PBEsol predicts that Co5Pt3Pd2 (P2/m) (no spin) has a volume of 12 Å³/atom.
PBE+U predicts that KLaNiO$_3$ (No. 12) has a volume of 16 Å³/atom.
PET-OMat-S (machine-learned potential) predicts that Al$_3$GaN$_4$ (No. 221) (external pressure of 12 GPa) has a volume of 8 Å³/atom.
PBE+D3(BJ) gives GaAl$_2$BN$_4$ (No. 187) (external pressure of 4 GPa) a volume of 11 Å³/atom.
GFN1-xTB (tight binding) predicts that In$_2$PAs (No. 216) ((001) in-plane biaxial strain of -0.8%) has a volume of 27 Å³/atom.
MACE-MPA-0 (machine-learned potential) predicts that CaCo$_2$TiO$_6$ (No. 155) has a volume of 11 Å³/atom.
PET-OMat-S (machine-learned potential) predicts that AuCu5Sn6 (P-3m1) has a volume of 20 Å³/atom.
rev-vdW-DF2 gives Ge4SnSeTe4 (P4mm) a volume of 29 Å³/atom.
GFN1-xTB (tight binding) gives W2Mo2S7Se (P3m1) a volume of 17 Å³/atom.
Measurements on SnS (Fm-3m) find a volume of 24.39 Å³/atom (diffraction). PET-OMAD-S (machine-learned potential) gives rock-salt SnS (Fm-3m) a volume of 24 Å³/atom.
SevenNet-0 (machine-learned potential) predicts that HfZrO4 (Pc) has a volume of 12 Å³/atom.
rVV10 predicts that LuBaPI$_2$ (No. 187) (external pressure of 6 GPa) has a volume of 36 Å³/atom.